Calculated properties

GGA-PBEsol predicts that IrGe (P213) (remark: without LO-TO splitting) has a top optical phonon of 224 cm⁻¹.
HSE12s+SOC gives AlSc2Zr (P4/mmm, No. 123) a density of states within about 0.2 eV of the Fermi level of 0.689 states/eV per atom and a mean Fermi velocity of 3.628 10⁵ m/s.
GGA-PBEsol gives Y3ZrO (Pm-3m, No. 221) (remark: without LO-TO splitting) a top optical phonon of 327 cm⁻¹.
SCAN+rVV10 gives Ti3AsN (P63/mmc, No. 194) a volume of 13.7 Å³ per atom.
HSE predicts that Ba2IrZnN (P4/mmm) (+2% uniaxial strain along [110], other dimensions held) has a density of states within about 0.2 eV of the Fermi level of 0.434 states/eV per atom, an energy relative to the unstrained cell of 1.988 meV/atom and a uniaxial stress, positive in tension of 1.202 GPa.
rev-vdW-DF2 predicts that B1 aluminum arsenide has a density of states within about 0.4 eV of the Fermi level of 0.391 states/eV per atom.
PET-MAD-S 1.6 (machine-learned potential) predicts that VRuBi (F-43m, No. 216) has an energy of formation of 0.11 eV per atom.
HSE predicts that LiY2AuO2Te2 (P-4m2) (+2.4% uniaxial strain along [100]) has a lowest optical phonon at the zone centre (negative if imaginary) of 30.83 cm⁻¹.
r²SCAN gives LaCdO2Br (I4mm, No. 107) a volume of 21.5 Å³ per atom.
WC gives Li4CuSi (P4/mmm, No. 123) (lattice fixed to that of Au4CuSi) a density of states within about 0.2 eV of the Fermi level of 0.389 states/eV per atom.
HSEsol predicts that Ag4SSe (P4mm) has a theoretical band gap of 1.68 eV.
optB88-vdW predicts that RbCN (Pmmn) has a theoretical band gap of 5.02 eV.
GFN1-xTB (tight binding) gives Si2Ge3C (Imm2, No. 44) ([010], [100] shear strain component = +1.5%) (remark: without LO-TO splitting) a top optical phonon of 498 cm⁻¹.
GGA-PBEsol predicts that FeMn (Pm-3m) has a net moment of 1.52 μB per atom.
r²SCAN predicts that Cu2CdSnSeTe3 (Cm, No. 8) (uniaxial [010] strain of +3%, laterally clamped) has an energy relative to the unstrained cell of 6.553 meV/atom and a uniaxial stress, positive in tension of 2.365 GPa.
GGA-PBEsol predicts that CdCu3O4 (R3m) has a density of states within about 0.2 eV of the Fermi level of 0.939 states/eV per atom.
r²SCAN gives Li2SiSe3 (Imm2, No. 44) a density of 3.399 g/cm³, a mean distance to the nearest neighbour of 2.339 Å, a lattice constant a of 3.816 Å, a lattice constant b of 11.98 Å, a lattice constant c of 5.962 Å and a mean distance from the Li site to its 4 nearest neighbours of 2.535 Å.
r²SCAN gives Ba2Cu2In (Immm) a density of 6.080 g/cm³, a lattice constant a of 4.677 Å, a lattice constant b of 6.038 Å and a mean distance from the Cu site to its 10 nearest neighbours of 3.210 Å.
SOGGA gives Ba3MgO (Pm-3m) (-2% biaxial strain in the (001) plane) a lowest optical phonon at the zone centre (negative if imaginary) of -56.94 cm⁻¹.
GGA-PBEsol predicts that RbAgAu2Se2 (C2/m, No. 12) has a transverse speed of sound in a polycrystal of 1.035 km/s and an elastic Debye temperature of 112.3 K.
LDA predicts that AuAgF6 (P312, No. 149) has an elastic constant C33 of 110.4 GPa, an elastic constant C44 of 35.34 GPa, a Poisson's ratio (Hill average) of 0.375, a longitudinal speed of sound in a polycrystal of 3.465 km/s, a transverse speed of sound in a polycrystal of 1.550 km/s and an elastic Debye temperature of 219.9 K.
LDA gives ZrCd2 (Fddd, No. 70) a density of states within about 0.2 eV of the Fermi level of 0.784 states/eV per atom.
GFN1-xTB (tight binding) predicts that zinc-blende beryllium telluride (biaxial ε∥ = +2.4%, (110) plane) has an energy relative to the unstrained cell of 14.87 meV/atom and a mean in-plane stress, positive in tension of 4.497 GPa.
r²SCAN gives Ga5AlN6 (Cmmm, No. 65) (biaxial ε∥ = -2%, (001) plane) a static permittivity of 72.6.
GGA-PBEsol gives KLiCu2Br4 (I222) (remark: without LO-TO splitting) a top optical phonon of 304 cm⁻¹.
GFN1-xTB (tight binding) predicts that NbTi5C6 (P-3m1, No. 164) (uniaxial [0001] strain of +3%, laterally clamped) (remark: without LO-TO splitting) has a top optical phonon of 601 cm⁻¹.
BEEF-vdW gives Li2AuGe (F-43m, No. 216) a density of states within about 0.2 eV of the Fermi level of 0.272 states/eV per atom, a mean Fermi velocity of 9.340 10⁵ m/s, a Drude plasma energy (mean over directions) of 6.445 eV and a resistivity times mean free path, ρλ (mean over directions) of 11.53 10⁻¹⁶ Ω m².
GGA-PBEsol gives rhombohedral aluminum carbide (R-3m, No. 166) (-1.5% [1-100] uniaxial strain) a volume of 11.4 Å³ per atom. In experiments on unstrained Al4C3 (R-3m), the volume is 11.42 Å³/atom (diffraction).
MACE-MPA-0+D3(BJ) (machine-learned potential) predicts that BiSbAlS4Br (Cm, No. 8) ((001) plane strained biaxially by -2.4%, remaining dimensions unchanged) has a lowest optical phonon at the zone centre (negative if imaginary) of 54.21 cm⁻¹.
r²SCAN gives La2ScGe2 (Immm, No. 71) an energy of formation of -0.85 eV per atom.
HISS gives Hf2TiN3 (I4/mmm, No. 139) a theoretical band gap of 0.00 eV.
OFR2 predicts that cassiterite (tin dioxide) has a theoretical smallest direct gap of 1.043 eV. Experiment gives it a band gap of 3.54 eV.